Computed values

PBE gives Ge1 Ni2 Zn1 Zr2 (Amm2, no. 38) (under uniaxial strain of -1% in the [010] direction) a lattice constant a of 8.225 Å, a lattice parameter b of 5.078 Å, a lattice parameter c of 8.831 Å, a density of 7.886 g/cc, an average nearest-neighbor distance of 2.603 Å and a minimum distance from Zr to its nearest neighbors of 2.830 Å. EAM (force field) predicts that Ni1 Pt1 (Pm$\bar{3}$m, no. 221) (remark: doubtful: the cell is unstable against strain in DFT) has a G$_{H}$ of 36.76 GPa, an E$_{Hill}$ of 104.1 GPa, an elastic modulus C$_{11}$ of 215.8 GPa, an elastic modulus C$_{12}$ of 202.6 GPa, an elastic modulus C$_{44}$ of 93.24 GPa and a Voigt-Reuss-Hill Poisson ratio ν$_{VRH}$ of 0.416. GFN1-xTB (tight binding) gives GaAlP2 (P3m1) (+1.6% uniaxial strain along [0001], other dimensions held) (remark: without LO-TO splitting) a top zone-centre optical mode of 362 1/cm. PBEsol gives Co1 Ni1 Pt1 Ru1 (Pmmm, no. 47) an E$_{f}$ of 0.11 eV per atom. PBEsol predicts that WC-type molybdenum mononitride has a density of 9.207 g/cc, an average nearest-neighbor distance of 2.168 Å, a lattice constant a of 2.846 Å, a lattice parameter c of 2.827 Å and a shortest interatomic distance involving Mo of 2.168 Å. When it is measured, a = 2.86, c = 2.804 Å (WC type). When MoN (hexagonal) is measured, the density is 9.2 g/cm³ (298 K). PBE+D3(BJ) gives Mo1 Se4 Ta1 (P$\bar{6}$m2, no. 187) a mean atomic volume of 20.5 Å3/atom. r²SCAN gives tungsten(VI) oxide (Cmcm, no. 63) (under uniaxial strain of +1.2% in the [001] direction) a calculated E$_{gap}$ of 1.52 eV. Experiment gives unstrained WO3 (P21/c) a band gap of 2.7 eV. GW (G0W0@PBE) gives BTiN2Cl (I-4m2) a calculated E$_{gap}$ of 2.35 eV. PBE+U gives F4 Fe1 Mg1 (Cmmm, no. 65) (remark: without LO-TO splitting) a top zone-centre optical mode of 487 1/cm. PBE+U gives Sr4V2O7 (Cmce) a total magnetic moment per atom of 0.00 Bohr magnetons per atom. PET-MAD-S 1.6 (machine-learned potential) predicts that 4H-cadmium telluride (P6$_{3}$mc, no. 186) has a lowest zone-center optical phonon frequency (negative if imaginary) of 18.79 1/cm. LDA+U predicts that Ti2N2O (Cmc21) (remark: doubtful) has a hole effective mass m$_{h}$* harmonically averaged over directions of 2.093 m0. r²SCAN gives O6 Si2 Sn1 (C2, no. 5) an electron effective mass m* of 0.58 m0. PBE predicts that WCrN2 (P3m1) (on the lattice of WMoN2) has an average nearest-neighbor distance of 1.992 Å and a mean distance d$_{avg}$ of the 4 nearest atoms from the Cr site of 1.930 Å. EAM (force field) predicts that Co1 Cu2 Ni2 (R$\bar{3}$m, no. 166) (-0.5% (0001) biaxial strain) has an E(ε) − E(0) of 0.596 meV/atom and a ⟨σ$_{∥}$⟩ (tension positive) of -1.701 GPa. PBEsol predicts that Fe1 Ni1 (R$\bar{3}$m, no. 166) (under uniaxial strain of +0.5% in the [0001] direction) has a total magnetic moment per atom of 1.57 Bohr magnetons per atom. When unstrained Fe1 Ni1 (alloy, Fm-3m) is measured, the saturation moment per atom is 1.64 μB (magnetic induction).